Simulation summary

When a barium tritelluride(100) slab [P-42<sub>1</sub>m] (4.0 Å slab) is calculated with HSE, the conduction band minimum below the vacuum level is 3.47 eV.
We ran HSE06@PBE on AlGa<sub>4</sub>As<sub>5</sub> [Cm] and found that its calculated E<sub>gap</sub> is 1.08 eV. In experiments on Al0.2Ga0.8As (alloy, F-43m), the band gap is 1.7 eV (film, host layers of quantum well solar cell).
When WMo3N2 [Pmm2] is calculated with r²SCAN, the N(E) within ~0.4 eV of E<sub>F</sub> is 0.584 states/eV per atom.
We ran GGA-PBEsol on a Mo<sub>Nb</sub> center in NbTi<sub>2</sub>N<sub>3</sub> [I4/mmm] (1-in-5 replacement) and found that its N(E) within ~0.4 eV of E<sub>F</sub> is 0.426 states/eV per atom.
We ran GGA-PBE on Zn<sub>4</sub>Pd<sub>3</sub>Ag [R-3m] (remark: doubtful: it includes the strain energy of another functional's geometry) and found that its mixing energy relative to AgZn and PdZn in the R-3m structure is -8.934 meV atom⁻¹.
When a neutral Cu<sub>i</sub> center in SnSi<sub>7</sub> [Cmm2] (24 atoms per supercell) is calculated with GGA-PBEsol (remark: doubtful), the net spin magnetic moment per cell is 0.002 Bohr magnetons and the max. atomic spin moment m<sub>s</sub> is 0.000 Bohr magnetons.
When a neutral O<sub>i</sub> center in GaInN<sub>2</sub> [P3m1] (36 atoms per supercell) is calculated with GGA-PBE, the calculated largest spacing between adjacent energy levels near the Fermi level is 0.458 eV and the calculated energy gap between occupied and unoccupied states is 0.458 eV. As measured, In0.5Ga0.5N (alloy, wurtzite, P63mc) has a band gap of 1.75 eV (film, 295 K, optical absorption).
When a (11-20) surface slab of ZnMgSe<sub>2</sub> (around 8 angstroms thick, outermost selenium swapped out for tellurium) is calculated with PBE+D3(BJ), the calculated E<sub>g</sub> (direct) is 2.378 eV.
We ran PBE0 on a Ti<sub>3</sub>ZrO<sub>8</sub>(100) slab [Cmmm] (9.9 Å slab) and found that its calculated E<sub>g</sub> (direct) is 3.733 eV.
We ran rSCAN on Te2S [C2] (remark: doubtful: it includes the strain energy of another functional's geometry) and found that its E<sub>form</sub> is 0.06 eV atom⁻¹.
We ran r²SCAN on GaB<sub>5</sub>Sb<sub>2</sub>As<sub>4</sub> [Cm] and found that its V/N is 16.5 A^3/atom.
We ran GGA-PBEsol on RuPt3 [Pm-3m] and found that its E<sub>form</sub> is 0.06 eV atom⁻¹.
When a neutral O<sub>i</sub> center in Zr<sub>2</sub>Hf<sub>3</sub>N<sub>5</sub> [R-3m] (relative to the pure elements, supercell of 40 atoms) is calculated with r²SCAN (remark: doubtful), the defect formation enthalpy ΔH<sub>f</sub> is -0.62 eV.
We ran GGA-PBEsol on a LiNaSb<sub>2</sub>Se<sub>4</sub>(010) slab [Cm] (5.7 Å slab) and found that its VBM depth below vacuum is 4.92 eV.
We ran DFT-LDA on a neutral V<sub>Sn</sub> center in SnGe<sub>7</sub> [Pmm2] (32-atom cell, Sn-rich growth conditions) (remark: doubtful: it includes the strain energy of another functional's geometry) and found that its defect formation enthalpy ΔH<sub>f</sub> is 2.83 eV.
When a freestanding sheet of arsenic trioxide [Fdd2] (2 layers thick) is calculated with PBE+D3(BJ), the VBM depth below vacuum is 6.05 eV.